rosiaite-type O6Sb2Sr by PBEsol => volume per atom 14.6 Å³/atom [expt.: volume 14.35 Å³/atom (294 K, diffraction)]
tetragonal AlAs2B (space group No. 115) by PET-OMAD-S (machine-learned potential) => volume per atom 18.0 Å³/atom
hcp Y (space group No. 194), under 1.5 GPa by r2SCAN => volume per atom 32.3 Å³/atom [expt.: Y (P63/mmc) at ambient pressure: volume 33.79 Å³/atom (diffraction)]
wurtzite AlN (space group P63mc), +0.5% biaxial strain in the (0001) plane by PET-MAD-S 1.6 (machine-learned potential) => volume per atom 10.5 Å³/atom [expt.: unstrained AlN (P63mc): volume 10.43 Å³/atom (diffraction)]
zinc-blende BeSe (space group F-43m), +0.75% uniaxial strain along [111] by PBEsol => lowest ω_opt(Γ) (< 0 if imaginary) 501.4 cm-1, orientation-averaged phonon thermal conductivity at room temperature 107.4 W/m·K, κ_lat ⊥ c at room temperature 107.7 W/m·K, κL along the c axis at room temperature 106.8 W/m·K, isotropic average of the lattice thermal conductivity tensor at room temperature in the absence of isotopic disorder 260.6 W/m·K
hexagonal PtRu3 (space group No. 187) by PBEsol => electrical resistivity at 300 K 10.1 micro-ohm cm
w-BN (space group P63mc), at 16 GPa by PBE (remark: without LO-TO splitting) => ω_max(Γ) 1140 cm-1 [expt.: BN (hexagonal, AA' stacking, P63/mmc) at ambient pressure: highest zone-centre phonon 1367 cm⁻¹ (infrared spectroscopy)]
trigonal AlTi (space group No. 164), superlattice with a 2 + 2 repeat by PBE => calculated band-gap energy 0.00 eV [expt.: AlTi (P4/mmm): band gap 0 eV (metallic, no gap)]
NaCl-type BrLi by HSE06@PBE => calculated band-gap energy 6.29 eV [expt.: band gap 7.6 eV (NaCl structure)]
wurtzite ZnS (space group P63mc), +1.6% biaxial strain in the (0001) plane, other dimensions held by PBE => calculated band-gap energy 1.97 eV [expt.: unstrained ZnS (P63mc): band gap 3.87 eV]
B2 IrAl (space group Pm-3m), -1.5% biaxial strain in the (001) plane, other dimensions held by r2SCAN (remark: without LO-TO splitting) => ω_max(Γ) 317 cm-1
cubic Pb3Se4Sr (space group No. 221) by PBE => shear modulus (VRH average) 25.58 GPa, modulus of elasticity (Hill average) 64.73 GPa, ω_max(Γ) of the simulation cell 147.3 cm-1, Hill-averaged Poisson ratio 0.265, longitudinal wave speed cL in a polycrystal 3.376 km/s, vt (polycrystal) 1.908 km/s
2H-CSi, under biaxial strain of +0.8% in the (0001) plane by PBEsol => strain energy per atom 2.407 meV atom⁻¹, average in-plane normal stress (+ tensile, − compressive) 4.660 GPa
α-LiFeO2-type InLiO2, under biaxial strain of -1% in the (001) plane by HSE06@PBE => calculated band-gap energy 3.29 eV [expt.: InLiO2 (I41/amd): optical gap 4.0 eV (from a Tauc plot, at an unstated temperature, by diffuse reflectance, on a powder)]
tetragonal O8Rb3Ta (space group No. 121) by PBEsol => B0 32 GPa
rhombohedral ordered Mg0.5Zn0.5Se (space group No. 160) by PET-OMAD-S (machine-learned potential) => volume per atom 24.2 Å³/atom
cubic Br2Ti (space group No. 225) by r2SCAN (remark: without LO-TO splitting) => ω_max(Γ) 154 cm-1
rhombohedral NaO2Tl (space group No. 166), under biaxial strain of -3% in the (0001) plane by PBEsol (remark: without LO-TO splitting) => ω_max(Γ) 446 cm-1
cubic Al2CoCu (space group No. 225) by PBEsol => ΘD (elastic) 494.2 K
tetragonal Ge4Sr (space group No. 139) by r2SCAN (remark: without LO-TO splitting) => ω_max(Γ) 193 cm-1
trigonal Ga3Ni2Ru (space group No. 164) by PBE (remark: doubtful: it includes the strain energy of another functional's geometry) => E_f -0.30 eV atom⁻¹
2H-SnS2 (space group P-3m1), -2.25% uniaxial strain along [1-100], other dimensions held by PBEsol+D3 => strain energy per atom 4.728 meV atom⁻¹, stress along the uniaxial loading direction (positive for tension) -3.191 GPa
cubic LuN (space group No. 225) by LDA => volume per atom 12.7 Å³/atom [expt.: volume 13.53 Å³/atom (diffraction)]
cubic ordered ZnTe0.25Se0.75 (space group No. 215) by PBE0@PBE => calculated band-gap energy 2.74 eV
TeZn, under 0.5 GPa by GW (G0W0@PBE) => calculated band-gap energy 2.33 eV [expt.: TeZn (cubic, F-43m) at ambient pressure: band gap 2.28 eV (300 K, direct)]
cubic ordered Al0.25Ga0.75P (space group No. 215) by LDA (remark: doubtful: it includes the strain energy of another functional's geometry) => E_f -0.45 eV atom⁻¹
cubic ordered Sn0.875Si0.125 (space group No. 215) by PET-OMAD-S (machine-learned potential) => B0 44 GPa
hexagonal La2O2S (space group No. 164) by LDA (remark: doubtful) => effective mass of electrons 0.96 m0
hexagonal HfN (space group No. 194), in the NbN lattice by r2SCAN (remark: doubtful) => mean magnitude of the group velocity on the Fermi surface 5.455 10⁵ m/s
trigonal ordered Hg0.5Zn0.5Se (space group No. 156) by PET-OMAD-S (machine-learned potential) => B0 55 GPa
rocksalt MgS (space group No. 225) by PBEsol => unit-cell parameter a 5.178 Å, ρ 2.697 g/cm³, mean nearest-neighbour distance 2.589 Å, mean bond length at the Mg site for 6-fold coordination 2.589 Å [expt.: a = 5.2 Å (298 K, X-ray powder diffraction), density 2.68 g/cm³ (pycnometry)]
hexagonal ordered Mg0.5Zn0.5Te (space group No. 186) by PBEsol => volume per atom 30.6 Å³/atom